First-principles data

| Compound | Symmetry | Case | experiment | Method | E_f [eV per atom] |
|---|---|---|---|---|---|
| YMn3Ni2 | Amm2 | - | - | r²SCAN | -0.23 |
| stibnite Sb2S3 | Pnma | - | formation enthalpy = -36 kcal/mol, or -0.312 eV/atom (298 K) | revTPSS | -0.30 |
| Pt5Se4 | P21/c | - | formation enthalpy = -265.4 kJ/mol (298 K) | PBE0 | -0.43 |
| chalcopyrite CdSnAs2 | I-42d | - | formation enthalpy = -60.7 kJ/mol | MS2 | -0.10 |
| Ir0.5Ti0.5O2 | P42/mnm | random alloy | - | r²SCAN | -2.09 |
| K3Na2BiF9 | P-3m1 | - | - | r²SCAN | -2.71 |
| BaTeSe4 | C2/c | - | - | r2SCAN+rVV10 | -0.77 |
| LaPt | Cmcm | - | formation enthalpy = -199 kJ/mol, or -1.03 eV/atom (298 K, high temperature calorimetry) | r2SCANh | -1.32 |
| VCrFeGa | F-43m | - | - | r²SCAN | -0.10 |
| B2 TiNi | Pm-3m | - | formation enthalpy = -15.9 kcal/mol (CsCl type, 298 K) | r2SCAN0 | -0.49 |
| LuTa6Cl18 | R-3 | - | - | r2SCAN+rVV10 | -1.77 |
| YTa6Cl18 | R-3 | - | - | r2SCAN+rVV10 | -1.78 |
| CsCl-type TiFe | - | - | formation enthalpy = -45 kJ/mol (298 K, solution calorimetry in liquid Al) | r2SCAN0 | -0.12 |
| isoferroplatinum (FePt3) | - | - | formation enthalpy = -82.6 kJ/mol | r2SCAN0 | -0.53 |
| Sr6PtAs2N | P21/c | - | - | r2SCAN+rVV10 | -1.02 |
| Ca5Ge2Bi | I4/mcm | - | - | r²SCAN | -0.87 |
| Rb3U2S7 | C2/m | - | - | r2SCAN+rVV10 | -1.52 |
| CoNb2O6 | Pbcn | - | - | LDA | -2.52 |
| Ba7Bi(BO3)6 | R-3 | - | - | r²SCAN | -2.83 |
| V2CAs MAX phase | - | - | - | PBE0 | -0.63 |
| Ba3ReN4 | Pmn21 | - | - | r²SCAN | -0.88 |
| Sr5Si2As | I4/mcm | - | - | r²SCAN | -0.74 |
| La6In2C | Fm-3m | - | - | r²SCAN | -0.46 |
| Ba2CuGa | Cm | - | - | r2SCAN+rVV10 | -0.24 |
| Sr6Bi2P | P21/c | - | - | r2SCAN+rVV10 | -0.95 |
| Fr2YbAgF6 | Fm-3m | - | - | r²SCAN | -3.07 |
| TiMn2 Laves phase | - | - | formation enthalpy = -86.75 kJ/mol, or -0.2997 eV/atom (298 K, drop calorimetry) | r2SCANh | 0.01 |
| Sm3Ga2 | I4/mcm | - | - | r²SCAN | -0.60 |
| Sm4N2S3 | C2/m | - | - | r²SCAN | -2.17 |
| La4SnP2 | Cmcm | - | - | r2SCAN+rVV10 | -1.35 |
| V5Ge3 | I4/mcm | - | formation enthalpy = -331.8 kJ/mol (tetragonal, 298 K) | r2SCAN0 | -0.69 |
| CdSb | Pbca | - | formation enthalpy = -14.39 kJ/mol, or -0.07457 eV/atom | revTPSS | 0.01 |